Computed values

Within DFT-PBE, YScO3 (yttrium orthoscandate) [R3c, rhombohedral] (remark: doubtful) is found to have a ⟨d_NN⟩ of 2.112 Å and a c of 14.55 Å.
A thin film exposing the (010) face of TiSi (titanium monosilicide) (approximately 12 Å thick, with Ta on the outermost Ti sites) was studied in SCAN, where its near-Fermi-level density of states (DOS, window half-width ≈ 0.2 eV) equals 0.608 states/eV per atom.
A sheet of Pt4SeS7 [P3m1] (1 layer) was studied in r2SCAN+D3(BJ), where its ⟨d_NN⟩ equals 2.393 Å, its thickness between the outermost atoms equals 2.678 Å and its cell length a equals 7.088 Å.
Within DFT (LDA), I incorporated on the Se sublattice in Pb3S2Se [I4/mmm, tetragonal] (1/5 substitution) (remark: doubtful: it includes the strain energy of another functional's geometry) is found to have a ΔE_sub of 0.43 eV.
Within DFT-r2SCAN, Zr incorporated on the Y sublattice in Ge3Y [C2/c, monoclinic] (1/8 substitution) is found to have a cell length a of 3.993 Å, a lattice constant b of 20.89 Å, a c of 3.899 Å, a mean distance between the dopant and its 10 nearest neighbours of 2.966 Å and a ΔV_atom/V_atom of -1.685 %.
In experiments on AlAs (F-43m), the band gap is 2.16 eV. wurtzite aluminium arsenide [P6_3mc, hexagonal] was studied in PBE0, where its calculated largest gap near E_F equals 3.332 eV and its calculated energy of the lowest unoccupied state relative to the highest occupied state equals 3.332 eV.
In the lab, Fe3Sn (P63/mmc) shows an ordered moment of 2.27 μB (D0_19, for Fe, 77 K). Fe3Sn [P6_3/mmc, hexagonal] was studied in DFT-PBEsol, where its near-Fermi-level density of states (DOS, window half-width ≈ 0.2 eV) equals 0.642 states/eV per atom, its spin polarisation in the vicinity of the Fermi level equals -8.12 % and its highest spin moment of any atom equals 2.208 μ_B.
Within PBE+D3, the (11-20) surface of Al2PAs [P3m1] (7.9 Å film) (remark: doubtful: it includes the strain energy of another functional's geometry) is found to have a surface formation energy of 0.90 J/m^2.